DFT results

[vdW-DF3-opt2] monoclinic V2Cu2Se3S3 (Pm, monoclinic): mean atomic volume = 17.7 A^3/atom
[r²SCAN+D3(BJ)-ATM] C10H5ClO3 (P-1), at 4 GPa: mean atomic volume = 9.1 A^3/atom; vs expt.: C10H5ClO3 (P-1) at ambient pressure: volume 10.99 Å³/atom (100 K, diffraction)
[PBEsol] rhombohedral WTl6O12 (R-3, rhombohedral): mean atomic volume = 13.6 A^3/atom
[HSE06] SrCaZnP2 (Cmc21), -2% biaxial strain in the (001) plane: mean atomic volume = 23.0 A^3/atom